SnGeO4 (Cmmm), +4.5% uniaxial strain along [100] by DFT-LDA -> cell volume per atom 10.7 Å^3/atom
HoB₂ (P6/mmm, hexagonal), -1% equibiaxial strain in (0001) by GGA-PBE -> cell volume per atom 11.7 Å^3/atom [experiment: unstrained HoB2 (P6/mmm): volume = 11.85 Å³/atom (diffraction)]
TiBiAl₂O₆ (R32, rhombohedral) by GGA-PBEsol -> cell volume per atom 10.1 Å^3/atom
NbIrSi (Pnma, orthorhombic) by optB88-vdW -> cell volume per atom 15.2 Å^3/atom [experiment: volume = 14.76 Å³/atom (diffraction)]
ordered In₀.₆Ga₀.₄As (R3m, rhombohedral), -0.8% equibiaxial strain in (112̄0) by r²SCAN -> cell volume per atom 25.9 Å^3/atom
2H-WTe₂, +0.8% equibiaxial strain in (0001) by rev-vdW-DF2 -> cell volume per atom 25.8 Å^3/atom
ordered Hf₀.₇₅Zr₀.₂₅O₂ (Amm2, orthorhombic), -0.75% equibiaxial strain in (001) by GGA-PBE -> cell volume per atom 11.2 Å^3/atom
LiInHf₂O₆ (Pmm2, orthorhombic), at 6 gigapascals by PET-OMat-S (machine-learned potential) -> cell volume per atom 13.6 Å^3/atom
RuCo₂PdSi₈ (P4/mmm, tetragonal) by MACE-MPA-0 (machine-learned potential) -> cell volume per atom 14.2 Å^3/atom
BaAl₄ (I4/mmm, tetragonal) by r²SCAN -> cell volume per atom 23.6 Å^3/atom
Li₂AgPb (F4̄3m, cubic) by GGA-PBE -> cell volume per atom 19.1 Å^3/atom [experiment: volume = 18.61 Å³/atom (diffraction)]
Ga₃As₂Sb (P2/m, monoclinic) by PET-MAD-S 1.6 (machine-learned potential) -> cell volume per atom 20.5 Å^3/atom
AuAg2Sn (Pmm2), +0.8% biaxial strain in the (010) plane by GGA-PBEsol -> cell volume per atom 19.0 Å^3/atom
VW2Mo3C6 (P3m1) by GGA-PBEsol -> cell volume per atom 10.1 Å^3/atom
NaLaZr2O6 (I-42m), at 4 GPa by PET-OMAD-S (machine-learned potential) -> cell volume per atom 13.1 Å^3/atom
Ca₇MnIr₂O₁₂ (R32, rhombohedral) by PBE+U -> cell volume per atom 12.8 Å^3/atom